Calculations on MoRu2RhAl2 (P4mm, no. 99) with r2SCAN yield a near-Fermi-level density of states (DOS, window half-width ≈ 0.2 eV) of 0.532 states/eV per atom, an isotropically averaged Drude plasma energy of 5.346 eV, a bare in-plane plasma frequency ω_p,ab of 6.250 eV, an ω_p ∥ c of 2.761 eV, a ρ × λ (directional average) of 10.23 10⁻¹⁶ Ω m² and a ρ_0λ within the basal plane of 7.308 10⁻¹⁶ Ω m².
With PBEsol, we obtain for Cd2HgZn3S6 (P3m1) (+1% biaxial strain in the (10-10) plane) (remark: doubtful) a mean high-frequency relative permittivity of 6.941 and a zero-frequency electronic refractive index (directional average) of 2.635.
With LDA, we obtain for MgZnO2 (P-4m2) (-3% biaxial strain in the (001) plane) an average volume per atom of 11 Å3/atom.
With r²SCAN+SOC, we obtain for BaGa2Te4 (Cccm, no. 66) an average volume per atom of 36 Å3/atom.
With PBEsol+D3(BJ), we obtain for Rb3NaAuICl2 (Pm, no. 6) a reciprocal of the direction-averaged inverse hole effective mass of 1.690 m_0.
With PBEsol, we obtain for LuAuTe2 (R-3m) an average volume per atom of 34 Å3/atom.
Calculations on InGa3Te2Se2 (R3m, no. 160) (-1% biaxial strain in the (0001) plane) with PET-OMat-S+D3(BJ) (machine-learned potential) yield a lowest optical phonon frequency at Γ (imaginary shown as negative) of 19.07 cm-1.
With r2SCAN, we obtain for TaCu2 (Fmmm, no. 69) an average volume per atom of 14 Å3/atom.
Calculations on NaY2AgSe4 (P2/m, no. 10) (at 1 GPa) with r2SCAN yield a calculated band gap of 1.9 eV.
With r²SCAN+D3(BJ), we obtain for SeOF2 (Pca21, no. 29) (at 8 GPa) (remark: without LO-TO splitting) a highest-frequency Γ mode without LO–TO splitting of 923 cm-1.
Calculations on Ga2AlBAs4 (P3m1, no. 156) with r2SCAN yield a calculated band gap of 0.2 eV.
Calculations on MgLaCuGa2 (I-4m2) with PBEsol yield a ρ_0λ within the basal plane of 16.40 10⁻¹⁶ Ω m², a bulk resistivity × MFP, c direction of 10.96 10⁻¹⁶ Ω m², a Poisson's ratio (Voigt–Reuss–Hill average) of 0.263, an aggregate compressional wave velocity V_P of 4.600 km/s, a polycrystalline transverse sound velocity of 2.608 km/s and a θ_D from elastic constants of 318.8 K.
With HSEsol, we obtain for AgSn2 (Fm-3m, no. 225) (+1.6% biaxial strain in the (111) plane, other dimensions held) a lowest optical phonon frequency at Γ (imaginary shown as negative) of 82.17 cm-1.
Calculations on Be2F3I (Cm, no. 8) with PET-MAD-S 1.6+D3(BJ) (machine-learned potential) yield a lowest optical phonon frequency at Γ (imaginary shown as negative) of 64.15 cm-1.
Calculations on wurtzite AlP (P63mc) (+0.8% biaxial strain in the (0001) plane) with r2SCAN yield a strain-induced change in total energy of 1.662 meV atom⁻¹ and an average of the two in-plane principal stresses (tension taken as positive) of 1.615 GPa.
Measurements on SrSnP2O8 (C2/c) find a volume of 13.23 Å³/atom (293 K, diffraction). Calculations on SrSnP2O8 (C2/m, no. 12) with r2SCAN yield an average volume per atom of 13 Å3/atom.
With PBEsol, we obtain for CsAuMnTe2 (Cmme, no. 67) (remark: not the ground state; doubtful) a reciprocal of the direction-averaged inverse hole effective mass of 0.843 m_0.
With r²SCAN+SOC, we obtain for SrCaLa2Pt (P4/mmm) an E_f of -0.5 eV/atom.
Calculations on V3Mo2 (R-3m, no. 166) (-1.5% uniaxial strain along [0001]) with r2SCAN (remark: without LO-TO splitting) yield a highest-frequency Γ mode without LO–TO splitting of 278 cm-1.
Calculations on GaBr (Cmcm, no. 63) with r²SCAN+D3(BJ) (remark: doubtful: it relaxed to a cell whose proportions differ from the given one's by over 8%) yield a highest Γ-point phonon frequency of the simulation cell of 329.3 cm-1.
With rSCAN, we obtain for MgVO3 (Cmcm, no. 63) (-2% uniaxial strain along [001]) a largest local magnetic moment (spin contribution) of 1.013 Bohr magnetons.
Calculations on CaCdOTe (P63mc, no. 186) with r2SCAN yield a calculated band gap of 1.0 eV.
Calculations on VCo (Pm-3m, no. 221) with LDA yield an average volume per atom of 11 Å3/atom.
Calculations on PtTe (Cmcm, no. 63) with HSE06 yield a near-Fermi-level density of states (DOS, window half-width ≈ 0.2 eV) of 0.315 states/eV per atom and a mean magnitude of the group velocity on the Fermi surface of 9.237 10⁵ m/s.